With LDA, we obtain for WMo5 (Cmmm) an electronic density of states near the Fermi level (within about 0.2 eV) of 0.620 states/eV per atom.
Calculations on CsCa2TaO5 (Immm) with CAM-B3LYP yield a lowest zone-center optical phonon frequency (negative if imaginary) of 88.63 cm⁻¹.
Calculations on SnGeSi (C2/m) (-0.8% (100) biaxial strain) with LDA yield a V/N of 24.0 A^3/atom.
With PBEsol, we obtain for Au2CrO2 (P-3m1) (+0.5% biaxial strain in the (0001) plane) a lowest zone-center optical phonon frequency (negative if imaginary) of 26.07 cm⁻¹.
Measurements on Ba2GeSe4 (P21/m) find a = 6.996, b = 7.094, c = 9.174 Å (diffraction structure determination, on the paper's own axes). Calculations on Ba2GeSe4 (P21/m) with r2SCAN yield a unit-cell edge length a of 7.106 Å, a b-axis lattice constant of 7.142 Å, a c-axis lattice parameter of 9.201 Å, a mass per unit volume of 4.982 g/cm^3, a mean NN distance of 2.618 Å and a conventional unit-cell parameter β of 108.8 deg.
Measurements on NaPt2 (Fd-3m) find a volume of 17.45 Å³/atom (diffraction). With PET-MAD-S 1.6 (machine-learned potential), we obtain for C15 NaPt2 (Fd-3m) a V/N of 17.6 A^3/atom.
Calculations on Cu2AuSn2 (P3m1) with PBEsol yield a V/N of 18.2 A^3/atom.
Calculations on RuIr2 (I4/mmm) (in the RuPt2 lattice) with r2SCAN yield a phonon-limited basal-plane resistivity at 300 K of 8.865 micro-ohm cm, a 300 K lattice-scattering resistivity along c of 11.45 micro-ohm cm, an electron-phonon coupling constant λ of 0.576 and an electron MFP at 300 K of 5.494 nm.
With DD-PBE0, we obtain for B4 MgS a theoretical energy gap of 5.18 eV.
Calculations on BaSrF2 (R-3m) with r2SCAN (remark: without LO-TO splitting) yield a highest optical phonon frequency at Γ of 282 cm⁻¹.
Calculations on PdNi2Al (P4/mmm) with WC yield a theoretical energy gap of 0.00 eV.
Calculations on Ir2CuAl6 (P-3m1) with HSE06 yield an enthalpy of formation of -0.59 eV per atom.
Calculations on Ga2Al3As5 (Imm2) with r2SCAN yield a S-wave velocity of the polycrystalline material of 3.264 km s⁻¹ and a Θ_D (elastic) of 380.1 K.
With PET-OMAD-S (machine-learned potential), we obtain for Ga5As3Se3 (Pmm2) a modulus of rigidity (Hill average) of 26.22 GPa, a Young's modulus E in the Hill approximation of 65.66 GPa, a Poisson's ratio from the Hill-averaged bulk and shear moduli of 0.252, a longitudinal wave speed c_L in a polycrystal of 3.919 km s⁻¹, a S-wave velocity of the polycrystalline material of 2.256 km s⁻¹ and a Θ_D (elastic) of 259.5 K.
Calculations on NiCuP2 (P-3m1) with r2SCAN yield a V/N of 13.3 A^3/atom.
Calculations on VCuAl2 (P4/mmm) with r2SCAN yield an electronic density of states near the Fermi level (within about 0.2 eV) of 0.364 states/eV per atom, a mean Fermi velocity ⟨v_F⟩ of 4.136 10⁵ m/s, a direction-averaged ω_p of 4.087 eV, a ħω_p,ab of 4.025 eV, a bare c-axis plasma frequency ω_p,c of 4.207 eV and a direction-averaged ρλ of 16.66 10⁻¹⁶ Ω m².